* La2WO6 [Ccce]: r²SCAN crystal density 6.84 g/cm3, energy above the convex hull of competing phases 17 meV/atom, atomization energy per atom 6.91 eV/atom
* Ba5In3HfNb3O18 [C2/m]: r²SCAN crystal density 6.92 g/cm3, energy above the convex hull of competing phases 34 meV/atom, atomization energy per atom 6.06 eV/atom
* ordered Ga0.5Al1.5Te3 [P1]: r2SCAN+rVV10 crystal density 4.79 g/cm3, energy above the convex hull of competing phases 7 meV/atom, atomization energy per atom 3.41 eV/atom
* NiPd2Te3Se3 [P31m]: r2SCAN+rVV10 crystal density 7.70 g/cm3, energy above the convex hull of competing phases 26 meV/atom, atomization energy per atom 3.59 eV/atom, electronic DOS g(E_F) 0.38 per eV per atom
* Ni3Rh2CdGa4Pb [P4/nmm]: r²SCAN crystal density 10.08 g/cm3, energy above the convex hull of competing phases 63 meV/atom, atomization energy per atom 4.02 eV/atom, electronic DOS g(E_F) 0.32 per eV per atom
* Zr5H4S2 [I4/mmm]: r²SCAN crystal density 5.70 g/cm3, energy above the convex hull of competing phases 58 meV/atom, atomization energy per atom 4.94 eV/atom, electronic DOS g(E_F) 0.39 per eV per atom
* Ba2Mo2O4(OH)F7 [P1]: r²SCAN crystal density 4.80 g/cm3, energy above the convex hull of competing phases 8 meV/atom, atomization energy per atom 5.15 eV/atom
* TlVO3 [C2/c]: r²SCAN crystal density 5.61 g/cm3, atomization energy per atom 5.15 eV/atom; vs experiment: TlVO3 (Pbcm): density 6.09 g/cm³ (290 K)
* KAlHfSiN4 [P21/m]: r2SCAN+rVV10 crystal density 5.62 g/cm3, energy above the convex hull of competing phases 123 meV/atom, atomization energy per atom 5.79 eV/atom
* Y3Ni25 [P-3m1]: r²SCAN crystal density 8.28 g/cm3, energy above the convex hull of competing phases 47 meV/atom, atomization energy per atom 4.74 eV/atom, electronic DOS g(E_F) 0.98 per eV per atom
* Ba3GaN3 [C2/m]: r²SCAN crystal density 6.26 g/cm3, energy above the convex hull of competing phases 68 meV/atom, atomization energy per atom 3.96 eV/atom
* Ti15S28 [P312]: r2SCAN+rVV10 crystal density 3.19 g/cm3, energy above the convex hull of competing phases 17 meV/atom, atomization energy per atom 5.25 eV/atom, electronic DOS g(E_F) 0.39 per eV per atom
* PbCu7W8O32 [C2]: r2SCAN+U crystal density 8.02 g/cm3, energy above the convex hull of competing phases 35 meV/atom
* MoCo2Zn [Fm-3m]: r²SCAN crystal density 9.40 g/cm3, energy above the convex hull of competing phases 69 meV/atom, atomization energy per atom 4.10 eV/atom, electronic DOS g(E_F) 0.26 per eV per atom
* CsSc18C9 [P-31m]: GGA-PBEsol crystal density 2.87 g/cm3, energy above the convex hull of competing phases 80 meV/atom, electronic DOS g(E_F) 0.93 per eV per atom
* Lu5Se6S2 [P4332]: r²SCAN crystal density 6.67 g/cm3, energy above the convex hull of competing phases 88 meV/atom, atomization energy per atom 5.27 eV/atom, electronic DOS g(E_F) 0.43 per eV per atom
* ordered Ba0.5Sr0.5F2 [P4/mmm]: r²SCAN crystal density 4.64 g/cm3, energy above the convex hull of competing phases 17 meV/atom, atomization energy per atom 5.42 eV/atom
* Sc2Hf2TaSi3 [Cmcm]: GGA-PBEsol crystal density 8.48 g/cm3, energy above the convex hull of competing phases 106 meV/atom, electronic DOS g(E_F) 0.72 per eV per atom
* cubic La2O3 [Ia-3]: r²SCAN crystal density 5.87 g/cm3, energy above the convex hull of competing phases -446 meV/atom, atomization energy per atom 6.96 eV/atom; vs experiment: density 5.898 g/cm³ (cubic); La2O3 (P-3m1): cohesive energy 7.03 eV per atom (with the zero-point motion left in, extrapolated to 0 K, from enthalpies of formation and atomisation)
* Ti3C2Bi [P63/mmc]: r²SCAN crystal density 7.48 g/cm3, energy above the convex hull of competing phases 53 meV/atom, atomization energy per atom 6.00 eV/atom, electronic DOS g(E_F) 0.49 per eV per atom
* ordered Ge0.1Si0.9 [I-4]: r²SCAN crystal density 2.66 g/cm3, energy above the convex hull of competing phases 2 meV/atom, atomization energy per atom 4.59 eV/atom
* IrCu [P63/mmc]: r²SCAN crystal density 16.24 g/cm3, energy above the convex hull of competing phases 33 meV/atom, atomization energy per atom 5.46 eV/atom, electronic DOS g(E_F) 0.84 per eV per atom
* CoPt3Cu [R3m]: r²SCAN crystal density 16.88 g/cm3, energy above the convex hull of competing phases 42 meV/atom, atomization energy per atom 5.26 eV/atom, electronic DOS g(E_F) 0.66 per eV per atom
* Cu(O2)2 [Pnnm]: r2SCAN+U+rVV10 crystal density 4.37 g/cm3, energy above the convex hull of competing phases 183 meV/atom
* KOsF6 [R-3]: r2SCAN+rVV10 crystal density 5.11 g/cm3, energy above the convex hull of competing phases -148 meV/atom, atomization energy per atom 4.28 eV/atom
* NaCu3S2 [I-42d]: r²SCAN crystal density 4.49 g/cm3, energy above the convex hull of competing phases 44 meV/atom, atomization energy per atom 3.61 eV/atom
* (As4S6)(S8)3 [P1]: r2SCAN+D4 crystal density 2.18 g/cm3, energy above the convex hull of competing phases 37 meV/atom
* GaSiTe [R-3m]: r2SCAN+rVV10 crystal density 4.68 g/cm3, energy above the convex hull of competing phases 26 meV/atom, atomization energy per atom 3.69 eV/atom
* Sc2ZrCo [Pnma]: r²SCAN crystal density 4.94 g/cm3, energy above the convex hull of competing phases 49 meV/atom, atomization energy per atom 4.74 eV/atom, electronic DOS g(E_F) 1.02 per eV per atom
* La3Y8Cr4ThN20 [P422]: r²SCAN crystal density 6.49 g/cm3, energy above the convex hull of competing phases 22 meV/atom, atomization energy per atom 5.95 eV/atom, electronic DOS g(E_F) 0.15 per eV per atom
* Zr13Nb3N16 [P-6m2]: r²SCAN crystal density 7.30 g/cm3, energy above the convex hull of competing phases 166 meV/atom, atomization energy per atom 6.98 eV/atom, electronic DOS g(E_F) 0.31 per eV per atom
* gamma-MoC [P-6m2]: DFT-LDA crystal density 8.96 g/cm3, energy above the convex hull of competing phases -78 meV/atom, electronic DOS g(E_F) 0.20 per eV per atom; vs experiment: density 8.65 g/cm³ (γ, hexagonal)